hexagonal BiVC2 (space group #186) by PBE+D3(BJ) (remark: without LO-TO splitting) → highest-frequency Γ mode without LO–TO splitting 725 1/cm
zinc-blende GaAs (space group F-43m) by bond-order (force field) (remark: without LO-TO splitting) → highest-frequency Γ mode without LO–TO splitting 305 1/cm; vs measured: highest zone-centre phonon = 269 cm⁻¹ (far-infrared ellipsometry)
InSbSe3 (space group R3m) by r2SCAN+D3(BJ) (remark: without LO-TO splitting) → highest-frequency Γ mode without LO–TO splitting 211 1/cm
trigonal InSc3Al2N6 (space group #156) by PET-MAD-S 1.6 (machine-learned potential) (remark: without LO-TO splitting) → highest-frequency Γ mode without LO–TO splitting 780 1/cm
4H-SiC (space group P63mc) by GGA-PBE (remark: without LO-TO splitting) → highest-frequency Γ mode without LO–TO splitting 894 1/cm; vs measured: SiC (3C (zinc blende), F-43m): highest zone-centre phonon = 797.5 cm⁻¹ (292 K, FTIR reflectance)
monoclinic In8P6AsSb (space group #8) by PET-MAD-S 1.6 (machine-learned potential) (remark: without LO-TO splitting) → highest-frequency Γ mode without LO–TO splitting 327 1/cm
hexagonal LaY (space group #187), at a pressure of 2 GPa by DFT-LDA (remark: without LO-TO splitting) → highest-frequency Γ mode without LO–TO splitting 114 1/cm
1T-HfS2 (space group P-3m1), -1% uniaxial strain along [1-100] by PBE+D3(BJ) (remark: without LO-TO splitting) → highest-frequency Γ mode without LO–TO splitting 333 1/cm; vs measured: unstrained HfS2 (P-3m1): highest zone-centre phonon = 336 cm⁻¹ (single crystal, Raman scattering)
cubic CeLiBi (space group #216) by PET-OMat-S (machine-learned potential) (remark: without LO-TO splitting) → highest-frequency Γ mode without LO–TO splitting 330 1/cm
Cd2SeTe (space group P-4m2), -0.8% biaxial strain in the (001) plane by GGA-PBEsol (remark: without LO-TO splitting) → highest-frequency Γ mode without LO–TO splitting 170 1/cm
CrB-type YbSi (space group Cmcm) by PET-OMat-S (machine-learned potential) (remark: without LO-TO splitting) → highest-frequency Γ mode without LO–TO splitting 339 1/cm
rhombohedral ScGaN2 (space group #166) by GGA-PBE (remark: without LO-TO splitting) → highest-frequency Γ mode without LO–TO splitting 645 1/cm
Sr2BiTaO6 (space group Amm2) by SevenNet-0 (machine-learned potential) (remark: without LO-TO splitting) → highest-frequency Γ mode without LO–TO splitting 803 1/cm
orthorhombic TlGaPAs (space group #25), [001] axis strained uniaxially by +2% by GGA-PBEsol (remark: without LO-TO splitting) → highest-frequency Γ mode without LO–TO splitting 309 1/cm
monoclinic AgCuAl2 (space group #10), (001) biaxial strain, ε∥ = +2.4%, ε⊥ = 0 by PET-OMAD-S (machine-learned potential) (remark: without LO-TO splitting) → highest-frequency Γ mode without LO–TO splitting 334 1/cm
cubic NbRu2Al (space group #225) by PET-MAD-S 1.6 (machine-learned potential) (remark: without LO-TO splitting) → highest-frequency Γ mode without LO–TO splitting 291 1/cm